Computed values

Q: What does PBEsol give for rock-salt NbC (Fm-3m)?
A: The bulk modulus is 322 GPa.
When it is measured, the bulk modulus is 281 GPa (powder, synchrotron X-ray diffraction in a diamond anvil cell to 38 GPa).

Q: What does LDA give for antifluorite Li2S (Fm-3m)?
A: The bulk modulus is 46 GPa.
Measurements on it find a bulk modulus of 41 GPa.

Q: What does PBEsol give for LuN (Fm-3m)?
A: The bulk modulus is 185 GPa.

Task: estimate the PET-OMat-S (machine-learned potential) result for Li8SeS3 (Pm-3m).
Answer: bulk modulus 38 GPa

Q: What does r²SCAN give for TiTaRuAl (P4mm)?
A: The bulk modulus is 159 GPa.

Q: What does PBEsol give for L12 TaIr3 (Pm-3m)?
A: The bulk modulus is 359 GPa.

Task: estimate the PET-OMAD-S (machine-learned potential) result for Ru3OsAl4 (Im-3m).
Answer: bulk modulus 213 GPa

Q: What does PBEsol give for layered LiRhO2 (R-3m) (-3% biaxial strain in the (0001) plane)?
A: The bulk modulus is 149 GPa.

Q: What does PBEsol give for NbV2B6 (R-3m)?
A: The bulk modulus is 297 GPa.

Q: What does PET-OMAD-S (machine-learned potential) give for TiTaC2 (P4/mmm)?
A: The bulk modulus is 271 GPa.

Q: What does PBEsol give for Sr4Se3S (Pm-3m)?
A: The bulk modulus is 47 GPa.

Task: estimate the PBEsol result for AlB2-type TaB2 (P6/mmm).
Answer: bulk modulus 319 GPa
Experiment gives TaB2 (P6/mmm) a bulk modulus of 336.3 GPa (AlB2-type hexagonal, powder, equation of state from high-pressure X-ray diffraction).

Q: What does PBEsol give for bcc Na?
A: The bulk modulus is 8 GPa.
Experimentally, it has a bulk modulus of 6.8 GPa (experimental value quoted from Kittel's table).

Task: estimate the PBEsol result for MgCuP (P63/mmc).
Answer: bulk modulus 91 GPa

Task: estimate the PET-MAD-S 1.6 (machine-learned potential) result for TaMo2Pt (P42/mmc).
Answer: bulk modulus 215 GPa

Task: estimate the PET-OMAD-S (machine-learned potential) result for CdHgSeTe (P3m1).
Answer: bulk modulus 44 GPa

Task: estimate the PBEsol result for zinc-blende InP (F-43m) (at 3 GPa).
Answer: bulk modulus 81 GPa
As measured, InP (cubic, F-43m) at ambient pressure has a bulk modulus of 71 GPa.

Q: What does PBEsol give for ScInGaN3 (P3m1)?
A: The bulk modulus is 204 GPa.

Task: estimate the PBEsol result for TiVB2 (P4/mmm).
Answer: bulk modulus 214 GPa

Task: estimate the PET-OMAD-S (machine-learned potential) result for wulfenite (PbMoO4) (I41/a).
Answer: bulk modulus 70 GPa
Measurements on it find a bulk modulus of 72.4 GPa (wulfenite, single crystal, 298 K, adiabatic).

Task: estimate the PBEsol result for antifluorite K2Se.
Answer: bulk modulus 17 GPa

Q: What does PBEsol give for In2AlP2As (I-4m2)?
A: The bulk modulus is 69 GPa.

Q: What does PBEsol give for Hg4SeTe3 (P-4m2)?
A: The bulk modulus is 44 GPa.

Task: estimate the Stillinger-Weber (force field) result for Hg2SSe (P3m1).
Answer: bulk modulus 59 GPa

Task: estimate the PBEsol result for Al2PN (P-4m2).
Answer: bulk modulus 124 GPa

Task: estimate the PET-OMAD-S (machine-learned potential) result for SrPbMo2O8 (I-4).
Answer: bulk modulus 69 GPa

Q: What does PBE+D3(BJ) give for H2CdO2 (P-3m1) (+1% biaxial strain in the (0001) plane)?
A: The bulk modulus is 47 GPa.
Experimentally, unstrained H2CdO2 (P-3m1) has a bulk modulus of 37.6 GPa (powder, 300 K, X-ray diffraction in a diamond anvil cell).

Q: What does PET-OMAD-S (machine-learned potential) give for MgAg (R-3m)?
A: The bulk modulus is 67 GPa.
Measurements on MgAg (Pm-3m) find a bulk modulus of 66 GPa.

Q: What does TPSS give for GaAlPSb (Pmm2)?
A: The bulk modulus is 62 GPa.

Q: What does r²SCAN give for Cu (Fm-3m)?
A: The bulk modulus is 164 GPa.
Measurements on it find a bulk modulus of 137 GPa.

Task: estimate the PBEsol result for ZnCdS2 (P-4m2).
Answer: bulk modulus 70 GPa

Q: What does PBEsol give for antifluorite Mg2Sn (Fm-3m)?
A: The bulk modulus is 44 GPa.
As measured, Mg2Sn (Fm-3m) has a bulk modulus of 41.66 GPa (298 K, adiabatic).